Compound; Space group; System; Functional; Calculated band gap [eV]; expt.
ZnPd2Cu; Fm-3m; +1.6% biaxial strain in the (110) plane; HSE; 0.0; -
GdSnAl3; I4mm, tetragonal; keeping the GdGaAl3 lattice; HSE; 0.0; -
MgTa2O6; C2/m; -; HSE; 6.2; MgTa2O6 (P42/mnm): optical gap = 4.28 eV (at an unstated temperature, from the absorption edge in transmission, on a single crystal)
ordered Ga0.25Al0.75P0.75Sb0.25; Cm, monoclinic; pressurized to 2 GPa; GGA-PBEsol; 0.3; -